First-principles data

At the PBEsol on HSE06 bands with spin–orbit coupling level, Al2PSb in P-4m2 (biaxially strained by +2% in the (110) plane) shows a directionally averaged electron mobility at room temperature of 658.4 cm²/Vs, an average electron mobility in the strained plane at room temperature of 735.7 cm²/Vs, an electron mobility perpendicular to the strained plane at room temperature of 503.7 cm²/Vs, a hole mobility at room temperature averaged over x, y and z of 732.9 cm²/Vs and an out-of-plane hole mobility at room temperature (normal to the strain plane) of 961.4 cm²/Vs. At the HSE06 level, MgAg2SiS4 in I-42m shows an atomic volume of 22 A^3/atom. At the MS1 level, HfTaNb intermetallic in Imma shows an atomic volume of 19 A^3/atom. At the r2SCAN level, 33R-SiC (biaxially strained by -1.5% in the (0001) plane) shows a total (electronic + ionic) dielectric constant of 10. In experiments on unstrained SiC (α, P63mc), the static permittivity is 9.7 (298 K, DC). At the PBEsol level, MgZnSSe in R3m (at 1 GPa) shows a calculated smallest direct gap of 1.605 eV. According to PBEsol, Hf2V3Pt intermetallic in R-3m (-1.5% [0001] uniaxial strain) (remark: without LO-TO splitting) has a highest-frequency Γ mode without LO–TO splitting of 343 cm-1. At the r2SCAN level, SrCd2As2O8 in R-3 shows a density of 5.912 g/cm^3, an average nearest-neighbor distance of 1.854 Å, a lattice constant a of 5.373 Å, a unit-cell edge length c of 19.89 Å and a Cd–neighbour distance averaged over the 6 closest atoms of 2.374 Å. According to PET-MAD-S 1.6 (machine-learned potential), GaAlIn2As4 (gallium aluminum indium arsenide) in P2/m has a frequency of the highest optical mode at Γ in the computed cell of 284.4 cm-1. At the HSE06 level, Ir2PdGa intermetallic in P4/mmm (with the lattice vectors of Ir2NiGa) shows a calculated band gap of 0.0 eV. At the PBEsol+D3(BJ) level, Cs4BaSr3Bi4 intermetallic in I-42m (biaxially strained by -1.6% in the (001) plane) shows a calculated band gap of 0.6 eV. At the r2SCAN+SOC level, BaCa2Al intermetallic in P4/mmm shows a calculated band gap of 0.0 eV. At the HSE06+BSE level, MgK2ZnH2F4 in I4/mmm shows an exciton binding energy (lowest direct state) of 1.369 eV and a BSE refractive index at 589 nm of 1.683. According to MS-PBEl, BAs in Fm-3m has a calculated band gap of 0.0 eV. In experiments on BAs (cubic (zinc blende), F-43m), the band gap is 1.82 eV (single crystal, 300 K, UV-visible absorption). At the PET-OMat-S (machine-learned potential) level, YZn3Ni2 in Cmmm shows an atomic volume of 15 A^3/atom. At the r2SCAN+D4 level, Cd2Mg2S3Se in R3m shows an effective mass of electrons of 0.22 m0. At the PET-OMAD-S (machine-learned potential) level, GePtS3Se in C2/m shows a formation enthalpy of -0.4 eV per atom. According to WC, AuBiS2 (gold bismuth sulfide) in R-3m has an effective mass of electrons of 0.23 m0. According to PBEsol+D3(BJ), MgGa2SiN4 in I-42m (-1.5% biaxial strain in the (001) plane) has a calculated smallest direct gap of 3.161 eV. According to RPA@r2SCAN, Ta2VRh intermetallic in P4/mmm has a formation enthalpy of -0.3 eV per atom. According to HSE06, Ta3Ru intermetallic in P4/mmm (remark: without LO-TO splitting) has a highest-frequency Γ mode without LO–TO splitting of 206 cm-1. At the r2SCAN level, Al3TiRh4 intermetallic in P4/mmm (remark: without LO-TO splitting) shows a highest-frequency Γ mode without LO–TO splitting of 377 cm-1. According to HSE06, BaAgSi (barium silver silicide) in P63/mmc has a density of states N(E) averaged over approximately E_F ± 0.2 eV of 0.615 states/eV per atom. According to r2SCAN+D3(BJ), Y4Se3SCl4 in Fmm2 (shear strain of +2.25% between the [100] and [001] directions) (remark: without LO-TO splitting) has a highest-frequency Γ mode without LO–TO splitting of 281 cm-1. According to PBEsol, ZnO (zinc oxide) in P3m1 (biaxially strained by +1.2% in the (0001) plane) has an atomic volume of 12 A^3/atom. As measured, unstrained ZnO (P63mc) has a volume of 11.90 Å³/atom (298 K, diffraction). At the LDA level, HfNi2Cu intermetallic in P4/mmm shows a density of states N(E) averaged over approximately E_F ± 0.2 eV of 0.321 states/eV per atom and a mean magnitude of the group velocity on the Fermi surface of 5.372 10⁵ m/s. According to r2SCAN, Heusler MnCo2Si (biaxially strained by +1% in the (001) plane) has a density of 7.590 g/cm^3, an average nearest-neighbor distance of 2.426 Å, a shortest bond length from Mn to its first coordination sphere of 2.426 Å, a maximum distance from Mn to its first-shell neighbors of 2.426 Å and an ε_zz (z normal to the (001) plane) of -1.021 %. According to r2SCAN, HfZrCu in P4/nmm has a room-temperature resistivity of 33 μΩ cm. At the HSE06+D3(BJ) level, MoVS2Se2 in P3m1 (at 2 GPa) shows an atomic volume of 17 A^3/atom. According to HSE06, GaAsO3 in R3m has a calculated smallest direct gap of 5.241 eV and a reciprocal of the direction-averaged inverse hole effective mass of 1.984 m0. According to PBEsol, Fe4Al3 intermetallic in I4/mmm (+1.5% [001] uniaxial strain) has a lowest optical-branch frequency at the BZ center (negative for an imaginary mode) of 127.6 cm-1. According to Hartree-Fock, CoC2N2S2 in P-1 has a magnetic moment per atom of 0.0 μB/atom. According to r2SCAN+SOC, Co4ZrTaSi4 (cobalt zirconium tantalum silicide) in Cmmm has a density of states N(E) averaged over approximately E_F ± 0.2 eV of 0.407 states/eV per atom.